Experimentally, Ag2F (P-3m1) has a volume of 14.56 Å³/atom (diffraction). According to r2SCAN+rVV10, silver subfluoride (I4/mmm, No. 139) has a volume of 14.3 Å³/atom.
At the DFT-r2SCAN level, NbCuBr3Cl3 (R3, No. 146) shows a formation energy of -1.07 eV/atom.
According to the Bethe-Salpeter equation (on r2SCAN's bands), yttrium oxysulfide (P63/mmc, No. 194) has a binding energy of the lowest singlet exciton by the Bethe-Salpeter equation of 0.310 eV, a height of the first bright exciton above the lowest singlet of 47 meV, a total oscillator strength of the first bright exciton of 0.29 per nm³ and a height of the lowest singlet exciton above the lowest triplet of 33.9 meV.
At the DFT-r2SCAN level, PtNa2K2H6 (R-3m, No. 166) shows a net magnetic moment of 0.00 μB/atom.
At the r2SCAN+rVV10 level, Sn2Tc5ReAs12 (Cmc21, No. 36) shows a lowest optical vibration at Γ of 79 cm⁻¹ and a highest vibration at Γ, with the longitudinal shift of 328 cm⁻¹.
At the PBE0 level, BeSrO2 (R-3c, No. 167) shows a net magnetic moment of 0.00 μB/atom.
According to DFT-r2SCAN, elpasolite ScNaK2F6 has an electronic permittivity of 2.05.
According to r2SCAN+rVV10, KNa2BP2 (P21/c) has a net magnetic moment of 0.00 μB/atom.
At the PBEsol, for the best-conducting or the mean polarisation level, SnLiSb (F-43m, No. 216) (wavelength: 250, thickness: 10) shows an energy of the lowest plasmon for the best-conducting or the mean polarisation of 4.32 eV.
At the DFT-r2SCAN level, barium metaniobate (P-3, No. 147) shows a bulk modulus of 90 GPa, a shear modulus of 37 GPa and a Young's modulus of 97 GPa.
According to GW (G0W0@HSE06), BaB2C2 (I4/mcm, No. 140) (start: HSE06) has a calculated band gap of 0.67 eV.
At the PBEsol with the coupling to phonons level, AuRa3 (R-3c, No. 167) shows a Sommerfeld coefficient γ of 5.94 mJ/(mol K²).
According to DFT-r2SCAN, thorium monoarsenide (Fm-3m, No. 225) has a phonon-limited resistivity at 300 K along the best direction of 17.45 μΩ cm, a ratio of the highest to the lowest resistivity by direction of 1.00, a phonon-limited resistivity at 77 K by Ziman's formula in r2SCAN of 3.33 μΩ cm, a rise of the phonon-limited resistivity with temperature at 300 K in r2SCAN of 0.35 % per K, a Drude lifetime of the electrons at 300 K in r2SCAN of 9.7 fs and a plasma energy in r2SCAN of 5.37 eV.
At the r2SCAN+D4, averaged at 300 K level, HgCuSBr (Pmc21, No. 26) shows a mean hole mass of 1.17 mₑ.
At the DFT-r2SCAN level, Pt2Li3H3 (I4/mmm, No. 139) shows a phonon-limited resistivity at 300 K along the best direction in r2SCAN of 8.96 μΩ cm, a ratio of the highest to the lowest resistivity by direction in r2SCAN of 1.25, a phonon-limited resistivity at 77 K by Ziman's formula in r2SCAN of 1.03 μΩ cm, a rise of the phonon-limited resistivity with temperature at 300 K in r2SCAN of 0.50 % per K, a Drude lifetime of the electrons at 300 K in r2SCAN of 19.8 fs and a plasma energy in r2SCAN of 5.07 eV.
At the HSE06+D3 level, Si4CH3Br (P3, No. 143) shows a volume of 15.8 Å³/atom.
Experiment gives NaAl(SO4)2 (C2/m) a density of 2.85 g/cm³ (monoclinic). According to DFT-r2SCAN, NaAl(SO4)2 (C2/m) has a density of 2.88 g/cm³, an energy above competing phases of -5 meV/atom and a cohesive energy of 4.79 eV/atom.
According to DFT-PBEsol, Cd4AuNaAs2 (R-3m, No. 166) has a phonon-limited resistivity at 300 K of 18.4 μΩ cm.
At the DFT-r2SCAN level, Bi4Ti3Ba (Fmmm, No. 69) shows a density of 8.71 g/cm³, an energy above competing phases of -44 meV/atom, a cohesive energy of 3.67 eV/atom and a states at Fermi level of 0.34 per eV per atom.
According to DFT-r2SCAN, RhFe6Mn (R-3m, No. 166) has a formation energy of -0.03 eV/atom.
At the r2SCAN+D4 level, Ga6P5SCl (Pmn21, No. 31) shows a density of 3.88 g/cm³ and an energy above competing phases of 3 meV/atom.
According to DFT-r2SCAN, VZrGe (P4/nmm, No. 129) has a density of 7.00 g/cm³, an energy above competing phases of -87 meV/atom, a cohesive energy of 5.50 eV/atom and a states at Fermi level of 0.43 per eV per atom.
According to DFT-HSE06, GaSrLiN2 (P21/c, No. 14) has a calculated least direct gap of 3.12 eV.
According to DFT-PBE, HfSeI2 (C2/m, No. 12) has a calculated band gap of 1.13 eV.